Sm2RuGe2 (C2/m): calculated and measured properties

### Volume
| source | value | notes |
|---|---|---|
| r2SCAN meta-GGA | 21.64 Å³/atom | calculated |
| expt. | 21.35 Å³/atom | diffraction |